First-principles data

M06 gives LiZnNO4 (I-4) a calculated energy band gap of 6.94 eV.

HSE06 predicts that Ca4MgTe4S (Immm) has a calculated energy band gap of 2.46 eV.

r²SCAN predicts that HgZn₃SeTe₃ (Pmm2) has a calculated energy band gap of 0.80 eV.

GGA-PBEsol predicts that SrZnTeO₅ (C2/c) has a calculated energy band gap of 1.78 eV.

LDA predicts that Sr₃PCl₃ (Pm3̄m) has a calculated energy band gap of 1.25 eV.

GGA-PBEsol gives Pt₃PdSi₂ (C222) a calculated energy band gap of 0.00 eV.

LDA gives Y₃Cd₂Ag (P4/mmm) a calculated energy band gap of 0.00 eV.

r²SCAN predicts that BaLaZnIn₃ (P3m1) has a calculated energy band gap of 0.00 eV.

r²SCAN predicts that LiSr₂AgO₄ (P4/mmm) has a calculated energy band gap of 1.07 eV.

GGA-PBEsol predicts that rutile VO₂ (P4₂/mnm) (-0.75% biaxial strain in the (110) plane) has a calculated energy band gap of 0.00 eV. As measured, unstrained VO2 (P21/c) has a band gap of 0.6 eV (298 K).

HSE12s gives W₂AlC (P6₃/mmc) (-2.25% biaxial strain in the (10-10) plane, other dimensions held) a calculated energy band gap of 0.00 eV.

HSE06 gives CdSbP (C2) (+1.5% uniaxial strain along [100]) a calculated energy band gap of 0.66 eV.

M05 predicts that SrCa₃Cd₂O₆ (C2) has a calculated energy band gap of 4.47 eV.

DD-r²SCANH predicts that Ba4B2O6BrCl (P3m1) has a calculated energy band gap of 6.45 eV.

HSE06 predicts that PbCl₂ (P2₁/m) has a calculated energy band gap of 4.34 eV. Measurements on PbCl2 (Pnma) find a band gap of 4.86 eV (probably a direct gap, at an unstated temperature, from optical spectra, on microcrystals embedded in NaCl).

GW (G₀W₀@r²SCAN) predicts that MgHgCd₂Te₄ (Cm) has a calculated energy band gap of 1.43 eV.

HSE06 gives InS (Pnnm) (-0.5% biaxial strain in the (001) plane) a calculated energy band gap of 2.22 eV. When unstrained InS (β, orthorhombic, Pnnm) is measured, the band gap is 2.07 eV (indirect).

r²SCAN gives Au₂Se (P3̄m1) a calculated energy band gap of 0.00 eV.

BEEF-vdW gives La₃YSc₂Se₃S₃ (Cm) a calculated energy band gap of 0.00 eV.

HSE06 predicts that Nb2Ta (C2/m) (+1.5% uniaxial strain along [100]) has a calculated energy band gap of 0.00 eV.

HISS+SOC predicts that Lu₂SSeH₂ (P3̄m1) has a calculated energy band gap of 3.18 eV.

r²SCAN0 gives BaTl2S2Se2 (Cccm) a calculated energy band gap of 2.97 eV.

HSE06 gives ZrHgTe₂ (R3̄m) (on the lattice of ZrHgSe2) a calculated energy band gap of 0.00 eV.

HSE06@PBE gives defect chalcopyrite CdAl₂S₄ (I4̄) a calculated energy band gap of 3.99 eV. In the lab, it shows a band gap of 3.82 eV (single crystal, 295 K, transmittance and reflectance).